First-principles data

crystal  space group  case  theory  remark  net magnetization [μB/atom]  expt.
Li3UO4  I4/mmm  +1% uniaxial strain along [100]  DFT (PBEsol)  -  0.12  -
FePt2Ni  C2/m  -  MS0  -  1.25  -
O3 Ti1 V1  No. 161  -  TASK  not the ground state  0.60  -
Fe1 O7 P2 Zn1  No. 1  -  PBEsol+SOC  -  0.36  -
Co7 Ti1  No. 225  -  r2SCAN+rVV10  doubtful  1.31  -
HfRu2Cd  P4/mmm  -  PBEsol+SOC  -  0.13  -
stannite Ag₂CoSnS₄  -  -  DFT (LDA)  not the ground state  0.37  -
quaternary Heusler MnCoNiSn  -  (001) in-plane biaxial strain of +0.5%  DFT (LDA)  -  1.17  unstrained MnCoNiSn (F-43m): saturation moment per atom = 1.2 μB (5 K, magnetisation isotherm to 50 kOe)